First-principles data

| Compound | Space group | System | experiment | Functional | Remark | Result |
|---|---|---|---|---|---|---|
| YPtSi | No. 62 | Zr replacing Y (Zr_Y), site fraction 1/8 | - | HISS+SOC | - | density of states within about 0.4 eV of the Fermi level 0.285 states/eV per atom |
| MgTa₄Rh₅ | No. 123 | - | - | r²SCAN | - | volume 15.5 Å³/atom |
| GdPd2Si | Pnma | (100) surface, 11.0 Å film | - | HISS | - | work function 4.44 eV |
| Na₂NiH₄ | No. 139 | neutral Na-site vacancy (V_Na), supercell size: 35 atoms | - | PBEsol+DMFT | - | largest lasting moment of a d shell in the paramagnet 0.073 μB; largest instantaneous moment of a d shell 0.978 μB |
| TlCuF3 | I4/mcm | neutral Cu vacancy, 30-atom cell, from the pure elements | - | HSE | doubtful: it includes the strain energy of another functional's geometry | formation energy 2.06 eV |
| La₆PtMg₂ | No. 189 | - | - | r²SCAN | - | density of states within about 0.4 eV of the Fermi level 1.086 states/eV per atom |
| Mg₄Zn₄S₃O₂SeTe₂ | No. 25 | - | - | r²SCAN | - | density of states within about 0.4 eV of the Fermi level 0.060 states/eV per atom |
| Ti₂TaRuAl₄ | No. 25 | - | - | r²SCAN+SOC | - | density of states within about 0.4 eV of the Fermi level 0.628 states/eV per atom |
| HgZnSe2 | P-4m2 | neutral Se vacancy, 32-atom cell | - | HSE | - | calculated widest gap near the Fermi level 1.658 eV; calculated gap between filled and empty levels 1.658 eV |
| Nb₃VGa₂C₂ | No. 156 | (112̄0) face, 7.7-Å-thick slab | - | GGA-PBEsol | - | density of states within about 0.2 eV of the Fermi level 0.704 states/eV per atom |
| NbS₂H | No. 160 | atomically thin sheet, 3-layer | - | DFT-LDA | doubtful | electron affinity 4.44 eV |
| TaCl₄ | No. 12 | Nb replacing Ta (Nb_Ta), site fraction 1/12 | - | DD-PBE0 | - | calculated widest gap near the Fermi level 2.775 eV; calculated gap between filled and empty levels 2.775 eV |
| Ti4CoNi3 | Amm2 | - | - | r²SCAN+rVV10 | - | formation energy -0.36 eV/atom |
| La₆ZnBi₂ | No. 189 | (101̄0) face, 22.4-Å-thick slab | - | HISS | - | density of states within about 0.2 eV of the Fermi level 1.150 states/eV per atom |
| TaPd | No. 129 | vanadium replacing Ta, site fraction 1/16 | - | GGA-PBEsol | - | density of states within about 0.4 eV of the Fermi level 0.641 states/eV per atom |
| NbO | No. 221 | H replacing O (H_O), site fraction 1/12 | - | GGA-PBEsol | - | lattice constant a 4.183 Å; mean distance from the doped site to its 4 nearest neighbours 2.048 Å; change in volume per atom -0.566 % |
| Co₃CuAl₄ | No. 10 | (110) face, 4.6-Å-thick slab | - | r²SCAN | - | surface energy 1.71 J/m2 |
| NbCoB2 | Pnma | (010) surface, 7.9 Å film | - | rMS-RPBEl | - | work function 4.26 eV |
| Zn₄Hg₄SeSTe₆ | No. 8 | - | - | HSE | doubtful: it includes the strain energy of another functional's geometry | energy of mixing from Zn2Hg2STe3 and Zn2Hg2SeTe3 in the R3m structure -0.115 meV/atom |
| Mg₄YCu₂ | No. 166 | neutral Y-site vacancy (V_Y), supercell size: 28 atoms | - | DFT-LDA | - | density of states within about 0.4 eV of the Fermi level 0.442 states/eV per atom |
| cotunnite-type ZrO2 | Pnma | - | ZrO2 (P21/c): band gap = 5.5 eV | r²SCANh | - | calculated band gap 4.26 eV |
| Ti₂CAs | No. 194 | - | - | r²SCAN | - | formation energy -1.05 eV/atom |
| TiCu₂ | No. 63 | (010) face, 9.0-Å-thick slab | - | HSE | - | calculated band gap 0.00 eV |
| LuSeO₃F | No. 11 | - | - | HSE | - | shortest distance between two atoms 1.660 Å |
| V2W2CN3 | Fmm2 | O substituting for N (next to 4 V and 2 W), 1 in 9 | - | r²SCAN | - | substitution energy -0.58 eV |
| BaHfWN4 | P21/m | (100) surface, 10.8 Å film | - | r²SCAN | - | surface energy 1.06 J/m2 |
| Ca₅Ag₂Al | No. 69 | neutral Al-site vacancy (V_Al), 32-atom host supercell, chemical potentials taken from the elemental phases | - | r²SCAN+SOC | doubtful: it includes the strain energy of another functional's geometry | formation energy 1.13 eV |
| Sr₃Pd₂Ge₄ | - | (110) slab, around 8 Å in thickness, indices relative to the ordered structure's axes, outermost Pd exchanged for Cu | - | optB88-vdW | - | work function 3.55 eV |
| Ga₂AsBi | No. 122 | (110) face, 19.1-Å-thick slab | - | HSE12s+SOC | - | calculated band gap 0.45 eV |
| Rb₂LiRhBr₆ | No. 164 | (101̄0) face, 12.6-Å-thick slab | - | r²SCAN | - | ionization potential 5.56 eV |
| Mg₃Si₂ | No. 127 | neutral Kr interstitial (Krᵢ), 40-atom simulation cell, Si-rich chemical potentials | - | HSE | doubtful: it includes the strain energy of another functional's geometry | formation energy 4.56 eV |
| Cr₂Te₂BrI | No. 25 | - | - | r²SCAN+D3(BJ) | - | magnetic moment 1.01 μB/atom |